Calculated properties

Boltzmann equation in PBEsol gives cubic ThIrSb (No. 216) (temperature: 300) an average phonon thermal conductivity at 300 K from Boltzmann transport with the PBEsol functional of 2.03 W/m·K, a lowest directional κL at 300 K from the PBEsol phonon Boltzmann transport equation of 2.03 W/m·K, a max/min anisotropy ratio of κ_lat at 300 K from Boltzmann transport calculations using the PBEsol functional of 1.00, an average phonon linewidth-to-frequency ratio at 300 K from the Boltzmann transport equation with PBEsol of 3.89 % and an interband tunnelling share of κ_lat at 300 K (Boltzmann equation, PBEsol functional) of 6.88 %.
Boltzmann equation in PBEsol predicts that rhombohedral Mg4NiO5 (No. 166) (temperature: 300) (remark: without scattering by spins) has an average phonon thermal conductivity at 300 K from Boltzmann transport with the PBEsol functional of 18.83 W/m·K, a lowest directional κL at 300 K from the PBEsol phonon Boltzmann transport equation of 11.28 W/m·K and a max/min anisotropy ratio of κ_lat at 300 K from Boltzmann transport calculations using the PBEsol functional of 2.00.
Boltzmann equation in PBEsol predicts that γ-In2Se3 (P61) (temperature: 300) has an average phonon thermal conductivity at 300 K from Boltzmann transport with the PBEsol functional of 1.05 W/m·K, a lowest directional κL at 300 K from the PBEsol phonon Boltzmann transport equation of 1.04 W/m·K, a max/min anisotropy ratio of κ_lat at 300 K from Boltzmann transport calculations using the PBEsol functional of 1.01, an average phonon linewidth-to-frequency ratio at 300 K from the Boltzmann transport equation with PBEsol of 2.90 % and an interband tunnelling share of κ_lat at 300 K (Boltzmann equation, PBEsol functional) of 14.00 %. In the lab, In2Se3 (α) shows a thermal conductivity of 1.05 W/(m K) (300 K).
Boltzmann equation in PBEsol predicts that zinc-blende GaAs (F-43m) (temperature: 300) has an average phonon thermal conductivity at 300 K from Boltzmann transport with the PBEsol functional of 38.06 W/m·K, a lowest directional κL at 300 K from the PBEsol phonon Boltzmann transport equation of 38.06 W/m·K, a max/min anisotropy ratio of κ_lat at 300 K from Boltzmann transport calculations using the PBEsol functional of 1.00, an average phonon linewidth-to-frequency ratio at 300 K from the Boltzmann transport equation with PBEsol of 0.67 % and an interband tunnelling share of κ_lat at 300 K (Boltzmann equation, PBEsol functional) of 0.38 %. As measured, GaAs (F-43m) has a thermal conductivity of 0.46 W/(cm K), or 46 W/(m K) (300 K).
Boltzmann equation in PBEsol predicts that tetragonal AgBeAuSiTe4 (No. 82) (temperature: 300) has an average phonon thermal conductivity at 300 K from Boltzmann transport with the PBEsol functional of 1.07 W/m·K, a lowest directional κL at 300 K from the PBEsol phonon Boltzmann transport equation of 0.81 W/m·K, a max/min anisotropy ratio of κ_lat at 300 K from Boltzmann transport calculations using the PBEsol functional of 1.48, an average phonon linewidth-to-frequency ratio at 300 K from the Boltzmann transport equation with PBEsol of 3.56 % and an interband tunnelling share of κ_lat at 300 K (Boltzmann equation, PBEsol functional) of 7.71 %.
Boltzmann equation in PBEsol gives zircon-type lutetium orthovanadate (No. 141) (temperature: 300) an average phonon thermal conductivity at 300 K from Boltzmann transport with the PBEsol functional of 6.13 W/m·K, a lowest directional κL at 300 K from the PBEsol phonon Boltzmann transport equation of 5.77 W/m·K, a max/min anisotropy ratio of κ_lat at 300 K from Boltzmann transport calculations using the PBEsol functional of 1.19, an average phonon linewidth-to-frequency ratio at 300 K from the Boltzmann transport equation with PBEsol of 2.60 % and an interband tunnelling share of κ_lat at 300 K (Boltzmann equation, PBEsol functional) of 6.00 %. When it is measured, the thermal conductivity is 8 W/(m K) (single crystal, along c, undoped, approximate literature average).
Boltzmann equation in PBEsol gives orthorhombic LaCd2ZnP3 (No. 63) (temperature: 300) an average phonon thermal conductivity at 300 K from Boltzmann transport with the PBEsol functional of 4.66 W/m·K, a lowest directional κL at 300 K from the PBEsol phonon Boltzmann transport equation of 1.50 W/m·K, a max/min anisotropy ratio of κ_lat at 300 K from Boltzmann transport calculations using the PBEsol functional of 4.33, an average phonon linewidth-to-frequency ratio at 300 K from the Boltzmann transport equation with PBEsol of 2.42 % and an interband tunnelling share of κ_lat at 300 K (Boltzmann equation, PBEsol functional) of 2.77 %.
Boltzmann equation in PBEsol gives triclinic yttrium tungstate (No. 2) (temperature: 300) an average phonon thermal conductivity at 300 K from Boltzmann transport with the PBEsol functional of 1.28 W/m·K, a lowest directional κL at 300 K from the PBEsol phonon Boltzmann transport equation of 1.11 W/m·K, a max/min anisotropy ratio of κ_lat at 300 K from Boltzmann transport calculations using the PBEsol functional of 1.25, an average phonon linewidth-to-frequency ratio at 300 K from the Boltzmann transport equation with PBEsol of 3.92 % and an interband tunnelling share of κ_lat at 300 K (Boltzmann equation, PBEsol functional) of 39.60 %.
Boltzmann equation in PBEsol predicts that rhombohedral Ru3IrSb9Te3 (No. 146) (temperature: 300, grain: 50) has an average phonon thermal conductivity at 300 K from Boltzmann transport with the PBEsol functional of 12.29 W/m·K, a lowest directional κL at 300 K from the PBEsol phonon Boltzmann transport equation of 12.15 W/m·K, a max/min anisotropy ratio of κ_lat at 300 K from Boltzmann transport calculations using the PBEsol functional of 1.03, an average phonon linewidth-to-frequency ratio at 300 K from the Boltzmann transport equation with PBEsol of 0.27 %, an interband tunnelling share of κ_lat at 300 K (Boltzmann equation, PBEsol functional) of 0.77 % and an average lattice thermal conductivity for a grain size of 50 nm at 300 K (BTE, PBEsol) of 3.45 W/m·K.
Boltzmann equation in PBEsol gives ZnAs (Pbca) (temperature: 300) an average phonon thermal conductivity at 300 K from Boltzmann transport with the PBEsol functional of 2.86 W/m·K, a lowest directional κL at 300 K from the PBEsol phonon Boltzmann transport equation of 2.45 W/m·K, a max/min anisotropy ratio of κ_lat at 300 K from Boltzmann transport calculations using the PBEsol functional of 1.30, an average phonon linewidth-to-frequency ratio at 300 K from the Boltzmann transport equation with PBEsol of 4.06 % and an interband tunnelling share of κ_lat at 300 K (Boltzmann equation, PBEsol functional) of 7.34 %. In experiments on ZnAs (Pbca), the thermal conductivity is 2 W/(m K) (295 K, total conductivity measured at 2-400 K).
Boltzmann equation in PBEsol gives rhombohedral lanthanum aluminate (No. 167) (temperature: 300) an average phonon thermal conductivity at 300 K from Boltzmann transport with the PBEsol functional of 7.69 W/m·K, a lowest directional κL at 300 K from the PBEsol phonon Boltzmann transport equation of 7.07 W/m·K, a max/min anisotropy ratio of κ_lat at 300 K from Boltzmann transport calculations using the PBEsol functional of 1.26, an average phonon linewidth-to-frequency ratio at 300 K from the Boltzmann transport equation with PBEsol of 2.40 % and an interband tunnelling share of κ_lat at 300 K (Boltzmann equation, PBEsol functional) of 9.63 %. As measured, it has a thermal conductivity of 0.32 W/(cm K), or 32 W/(m K) (single crystal, substrate at superconducting YBCO bolometer operating temperature).
Boltzmann equation in PBEsol predicts that La2Be2SiO7 (P-421m) (temperature: 300) has an average phonon thermal conductivity at 300 K from Boltzmann transport with the PBEsol functional of 7.52 W/m·K, a lowest directional κL at 300 K from the PBEsol phonon Boltzmann transport equation of 7.25 W/m·K, a max/min anisotropy ratio of κ_lat at 300 K from Boltzmann transport calculations using the PBEsol functional of 1.11, an average phonon linewidth-to-frequency ratio at 300 K from the Boltzmann transport equation with PBEsol of 1.84 % and an interband tunnelling share of κ_lat at 300 K (Boltzmann equation, PBEsol functional) of 6.99 %.